DFT results

Q: What does WC give for a two-dimensional structure of Ge1 Sb2 Se1 Te3?
A: The computed band gap E_g is 0.21 eV.

Task: estimate the SCAN result for Hf1 O8 Sn3 (P2, monoclinic).
Answer: computed band gap E_g 2.83 eV

Experimentally, GaAs (F-43m) at ambient pressure has a band gap of 1.42 eV (300 K, bulk).
Q: What does PBE0@PBE give for zinc-blende GaAs (F-43m) (at 3 GPa)?
A: The computed band gap E_g is 2.29 eV.

Task: estimate the r2SCAN meta-GGA result for a two-dimensional structure of stannic sulfide.
Answer: computed band gap E_g 1.98 eV

Q: What does DFT (PBEsol) give for Co1 Cu1 Ni2 (R3m, rhombohedral) (+1.2% [11-20] uniaxial strain)?
A: The computed band gap E_g is 0.00 eV.

Q: What does GW (G0W0@PBE) give for gallium orthoniobate (Cmmm, orthorhombic)?
A: The computed band gap E_g is 2.77 eV.

Q: What does DFT (PBEsol) give for SnCdTe2 (R-3m) (at 3 GPa)?
A: The computed band gap E_g is 0.00 eV.

In the lab, unstrained ZrGeTe4 (Cmc21) shows a band gap of 0.5 eV (photoresponse onset).
Q: What does PBE0@PBE give for ZrGeTe4 (Cmc21) (-3.6% uniaxial strain along [001])?
A: The computed band gap E_g is 1.38 eV.

Q: What does PBE+D3(BJ) give for ordered W0.5Mo0.5STe (P3m1, trigonal) (under biaxial strain of +1.5% in the (0001) plane) (remark: doubtful: the gap is so narrow that the bands may be crossed or inverted)?
A: The computed band gap E_g is 0.09 eV.

Task: estimate the HSE06 hybrid DFT result for Pb2TiSnO6 (Pmm2) (+1.5% biaxial strain in the (001) plane, other dimensions held).
Answer: computed band gap E_g 3.23 eV

In experiments on unstrained Ga0.5In0.5P (alloy), the band gap is 1.99 eV (13 K, direct).
Task: estimate the HSE06@PBE result for CuAu-ordered Ga0.5In0.5P (under biaxial strain of +1.6% in the (001) plane).
Answer: computed band gap E_g 1.67 eV

In the lab, MgGeN2 (Pna21) shows a band gap of 4.28 eV (film, optical transmittance).
Q: What does HSE06@PBE give for orthorhombic MgGeN2 (Pna21)?
A: The computed band gap E_g is 4.09 eV.

Q: What does GW (G0W0@PBE) give for Ga1 N4 Y3 (P3m1, trigonal) (pressure: 4 GPa)?
A: The computed band gap E_g is 1.56 eV.

Q: What does HSE06 hybrid DFT give for YCu2InO4 (P-3m1)?
A: The computed band gap E_g is 1.96 eV.

Task: estimate the DFT (PBE) result for Cd4CuGaO6 (P2/m).
Answer: computed band gap E_g 0.00 eV

When NaNbO3 (Pbcm) is measured, the band gap is 3.78 eV (295 K, spectroscopic ellipsometry).
Task: estimate the DFT (PBEsol) result for tetragonal NaNbO3 (P4/mbm).
Answer: computed band gap E_g 1.65 eV

Q: What does DFT (PBEsol) give for GaZr (P-6m2) (on the lattice of HfZr)?
A: The computed band gap E_g is 0.00 eV.

Q: What does PBE0+D3(BJ)-ATM give for ordered Mg0.4Cd0.2Zn0.4Te (Imm2, orthorhombic) (under biaxial strain of -0.75% in the (010) plane)?
A: The computed band gap E_g is 3.03 eV.

Task: estimate the DFT (PBE) result for Ge2 Ni3 Pt5 Si6 (Pm, monoclinic).
Answer: computed band gap E_g 0.00 eV

Task: estimate the DFT (PBE) result for ordered Ga0.8Al0.2As0.8Sb0.2 (Imm2, orthorhombic) (-2.4% [001] uniaxial strain).
Answer: computed band gap E_g 0.20 eV

Task: estimate the HSE06@PBE result for HfGe4SiN8 (C2/m) (-2.25% uniaxial strain along [001]).
Answer: computed band gap E_g 2.23 eV

Q: What does DFT (PBEsol) give for a two-dimensional structure of Nb1 Te4 W1 (ε = +3% along the shortest lattice translation, zero transverse strain)?
A: The computed band gap E_g is 0.00 eV.

Q: What does PBE+U give for Nb1 O4 Ru1 (I-4m2, tetragonal)?
A: The computed band gap E_g is 0.00 eV.

Measurements on unstrained ZnSnO3 (R-3) find an optical gap of 3.7 eV (at an unstated temperature, by optical absorption).
Q: What does DFT-LDA give for ZnSnO3 (R32) (-3.6% biaxial strain in the (0001) plane)?
A: The computed band gap E_g is 0.91 eV.

Q: What does HSE06 hybrid DFT give for a two-dimensional structure of ordered Sb2S1.5Se1.5 (biaxial in-plane strain ε = +1%)?
A: The computed band gap E_g is 1.54 eV.

Task: estimate the GW (G0W0@PBE) result for MgCdPI (P3m1) (+1% biaxial strain in the (0001) plane).
Answer: computed band gap E_g 1.11 eV

Q: What does PBE0@PBE give for a two-dimensional structure of indium(II) telluride (biaxial in-plane strain ε = +1%)?
A: The computed band gap E_g is 2.38 eV.

Q: What does PBE+D3 give for Al1 B3 P4 (P-6m2, hexagonal)?
A: The computed band gap E_g is 0.21 eV.

Q: What does HSE06@PBE give for O6 Pb3 Se1 (Cmcm, orthorhombic) (in the Pb3SO6 lattice)?
A: The computed band gap E_g is 2.96 eV.

Experiment gives AlF3 (R-3c) at ambient pressure a band gap of 11.0 eV (approximate value).
Q: What does PBE0@PBE give for alpha-aluminium trifluoride (R-3c, rhombohedral) (pressure: 8 GPa)?
A: The computed band gap E_g is 11.56 eV.

Measurements on AgAlO2 (Pna21) find a band gap of 2.95 eV (powder).
Task: estimate the DFT (PBE) result for silver aluminium oxide (P3m1, trigonal).
Answer: computed band gap E_g 0.00 eV

Experiment gives unstrained TaN (ε, hexagonal, P-62m) a band gap of 0 eV (a metal, no gap).
Q: What does r2SCAN meta-GGA give for tantalum(III) nitride (P63/mmc, hexagonal) (in the MoN lattice)?
A: The computed band gap E_g is 0.00 eV.